Sb2O6S (C2, No. 5) was studied in r2SCAN+D4, where its volume equals 15 Å³/atom.
Within DFT (r2SCAN), Ga2BeSe4 (I-4, No. 82) is found to have a volume of 22 Å³/atom.
Within DFT (r2SCAN), RuTc2Si2 (I4/mmm, No. 139) is found to have a volume of 13 Å³/atom.
Sn2AuCu (P-3m1, No. 164) was studied in DFT (r2SCAN), where its volume equals 21 Å³/atom.
LiSr3NbO6 (R-3c) was studied in hybrid DFT (HSE06), where its volume equals 14 Å³/atom.
Within DFT (r2SCAN), Bi2Ca (Cmcm, No. 63) is found to have a volume of 31 Å³/atom. As measured, Bi2Ca (Cmcm) has a volume of 30.82 Å³/atom (diffraction).
Within r2SCAN+rVV10, Lu4ReTe2 (I4/mcm) is found to have a volume of 27 Å³/atom.
Within DFT (r2SCAN), BePd3Ca2 (R-3m, No. 166) is found to have a volume of 18 Å³/atom.
Within DFT (r2SCAN), V4OsSi3 (P-4m2) is found to have a volume of 13 Å³/atom.
hexagonal TiZnO3 was studied in DFT (r2SCAN), where its volume equals 10 Å³/atom.
Within r2SCAN+rVV10, ZnPtRb2 (P-3m1, No. 164) is found to have a volume of 34 Å³/atom.
SmAl3B4O12 (R32, No. 155) was studied in DFT (r2SCAN), where its volume equals 9 Å³/atom.
Within r2SCAN+rVV10, CsGaCl4 (Pnma) is found to have a volume of 31 Å³/atom. As measured, CsGaCl4 (Pnma) has a volume of 32.73 Å³/atom (diffraction).
Within r2SCAN+D4, GaBiBr4 (C2/m, No. 12) is found to have a volume of 33 Å³/atom.
Within DFT (r2SCAN), ZnCaNCl (Cmcm, No. 63) is found to have a volume of 21 Å³/atom.
Within r2SCAN+D4, ZnLi3NCl2 (R3m, No. 160) is found to have a volume of 14 Å³/atom.
Within DFT (r2SCAN), Rh2MnMo (P4/mmm, No. 123) is found to have a volume of 14 Å³/atom.
TbPO4 (I41/amd) was studied in DFT (r2SCAN), where its volume equals 12 Å³/atom. Experimentally, TbPO4 (I41/amd) has a volume of 12.19 Å³/atom (diffraction).
Within DFT (r2SCAN), Pd2Ti (I4/mmm, No. 139) is found to have a volume of 15 Å³/atom.
Within vdW-DF-cx, SnS (P2_1/m, No. 11) is found to have a volume of 24 Å³/atom. Measurements on SnS (Pnma) find a volume of 24.31 Å³/atom (diffraction).
Within HSE06+D3, antiperovskite Na3OCl is found to have a volume of 17 Å³/atom. When it is measured, the volume is 18.18 Å³/atom (diffraction).
Bi3KO6 (R3, No. 146) was studied in DFT (r2SCAN), where its volume equals 17 Å³/atom.
Within DFT (PBE), CaPd2Sn (Fm-3m) is found to have a volume of 20 Å³/atom.
Ni2Pd2Be3Al (P4/mmm) was studied in DFT (r2SCAN), where its volume equals 11 Å³/atom.
LiKTe (F-43m, No. 216) was studied in r2SCAN+rVV10, where its volume equals 29 Å³/atom. When LiKTe (P4/nmm) is measured, the volume is 30.12 Å³/atom (diffraction).
Zr2PdS4 (Pm, No. 6) was studied in vdW-DF3-opt2, where its volume equals 21 Å³/atom.
Within DFT (PBE), Ir2Ba2I (R-3m, No. 166) is found to have a volume of 33 Å³/atom.
Ir2La2I (R-3m, No. 166) was studied in r2SCAN+rVV10, where its volume equals 28 Å³/atom.
Within r2SCAN+rVV10, PbYBiSe4 (P2/m) is found to have a volume of 30 Å³/atom.
PdRhAs (P-62m, No. 189) was studied in DFT (PBE), where its volume equals 15 Å³/atom.
ThSbTe (Immm, No. 71) was studied in DFT (PBE), where its volume equals 32 Å³/atom.
WO2F2·H2O (Pmn21) was studied in r2SCAN+rVV10, where its volume equals 12 Å³/atom.